Calculated properties

- ScNiCu (Cmcm, orthorhombic): r2SCAN+rVV10 computed electronic band gap 0.00 eV
- GaGe2Bi, thin (110)-oriented layer, around 8 angstroms thick, outermost bismuth swapped out for tin: HSE06 computed electronic band gap 0.00 eV
- Ga5P2Sb3(100) surface (Imm2, orthorhombic), film thickness 8.3 Å: r2SCAN+D3(BJ)-ATM computed electronic band gap 1.08 eV; vs observed: GaP0.40Sb0.60 (alloy, zinc blende, F-43m): band gap = 1.04 eV (film, 300 K, spectroscopic ellipsometry)
- Ta2Nb2CrN5(110) surface (I4mm, tetragonal), film thickness 6.5 Å: r2SCAN (remark: not the ground state) computed electronic band gap 0.00 eV
- HfPdSi(010) surface (P21/m, monoclinic), film thickness 7.8 Å: HSE06 computed electronic band gap 0.00 eV
- Cs3KAu2P2 (Pm, monoclinic): r2SCANh computed electronic band gap 1.47 eV
- BaMnP(100) surface (P4/nmm, tetragonal), film thickness 5.7 Å: HSE06 computed electronic band gap 0.00 eV
- Hf2Ni3CuAl2 (P3m1), (11-20) surface, 4.1 Å film: r2SCAN computed electronic band gap 0.00 eV
- MoVS3Se (Cm), sheet, 1 layer: r2SCAN+D3(BJ) computed electronic band gap 0.00 eV
- σ-Ni2P2O7(010) surface, film thickness 4.9 Å: HSE06 (remark: not the ground state) computed electronic band gap 4.17 eV
- LaGa3(100) surface (C2/m, monoclinic), film thickness 10.9 Å: HSEsol computed electronic band gap 0.00 eV
- Cs2OsO2Cl4(100) surface (I4/mmm, tetragonal), film thickness 7.2 Å: r2SCAN+rVV10 computed electronic band gap 1.97 eV